DFT results

DFT (PBEsol) predicts that alpha-bismuth triborate (-1.6% uniaxial strain along [001]) has a V/N of 11 Å^3/atom. Measurements on unstrained BiB3O6 (C2) find a volume of 11.13 Å³/atom (diffraction). SevenNet-0 (machine-learned potential) gives AlAuSe<sub>2</sub> (P6<sub>3</sub>/mmc) a polycrystalline shear modulus in the Voigt-Reuss-Hill approximation of 17.96 GPa, a Young's modulus (Voigt–Reuss–Hill average) of 48.88 GPa, a C<sub>11</sub> of 69.29 GPa, a C<sub>12</sub> of 24.82 GPa, a C<sub>13</sub> of 46.61 GPa and a C<sub>33</sub> of 254.9 GPa. DFT (PBE) gives HfO<sub>5</sub>W (Pmm2) a V/N of 14 Å^3/atom. CHGNet 0.3.0 (machine-learned potential) gives calcium titanate (Amm2) a V/N of 12 Å^3/atom. When CaTiO3 (Pnma) is measured, the volume is 11.17 Å³/atom (diffraction).